First-principles data

Crystal & Symmetry & Case & experiment & Functional & Remark & Result \\
\hline
rocksalt GaTe & Fm$\bar{3}$m, cubic & - & GaTe (monoclinic, C2/m): highest zone-centre phonon = 283.8 cm⁻¹ (angle-resolved polarized Raman) & HISS & without LO-TO splitting & highest Γ-point phonon frequency 62 cm⁻¹ \\
NaMoAl$_2$F$_6$ & Fm$\bar{3}$m, cubic & - & - & HISS & - & lowest Γ-point phonon frequency excluding acoustic modes (imaginary reported as negative) -130.9 cm⁻¹ \\
NbW$_2$C & Cmcm, orthorhombic & - & - & r2SCAN+SOC & - & average DOS within approximately ±0.2 eV of the Fermi level 0.546 states/eV per atom \\
Cd$_2$Pb$_2$SeS$_3$ & C2, monoclinic & - & - & HISS & - & lowest Γ-point phonon frequency excluding acoustic modes (imaginary reported as negative) -59.42 cm⁻¹ \\
delafossite CuAlO2 & R-3m & - & - & PET-OMAD-S (machine-learned potential) & - & isotropic shear modulus μ (Hill approximation) 76.60 GPa; VRH-averaged elastic modulus E 201.2 GPa; ν$_H$ 0.313; isotropic aggregate V$_P$ 7.415 km s⁻¹; isotropic aggregate V$_S$ 3.865 km s⁻¹; elastic Debye temperature θ$_D$ 599.2 K \\
CsK$_2$Ag$_2$H$_5$ & C2/m, monoclinic & cell parameters taken from CsK$_2$Na$_2$H$_5$ & - & PBEsol & - & lowest Γ-point phonon frequency excluding acoustic modes (imaginary reported as negative) -40.98 cm⁻¹ \\
Ga$_2$PSb & R3m, rhombohedral & - & - & MACE-MPA-0 (machine-learned potential) & without LO-TO splitting & highest Γ-point phonon frequency 353 cm⁻¹ \\
GeSn$_6$C & P3m1, trigonal & - & - & optB86b-vdW & - & E$_f$ 0.45 eV/atom \\
AgIn$_2$ & Fm$\bar{3}$m, cubic & - & - & HSE06 & - & average DOS within approximately ±0.2 eV of the Fermi level 0.321 states/eV per atom; average electron speed at the Fermi level 14.59 10⁵ m/s \\
LuRhF$_6$ & R$\bar{3}$, rhombohedral & - & - & PBEsol & - & isotropic shear modulus μ (Hill approximation) 21.20 GPa; VRH-averaged elastic modulus E 41.25 GPa; C$_{11}$ 36.65 GPa; C$_{12}$ -17.11 GPa; C$_{13}$ 13.94 GPa \\
Ca2NiAuIn4 & Amm2 & - & - & HSE06 & - & E$_f$ -0.50 eV/atom \\
Ba$_4$Zn$_3$CdSn$_4$ & Imm2, orthorhombic & - & - & HSE06 & - & E$_f$ -0.60 eV/atom \\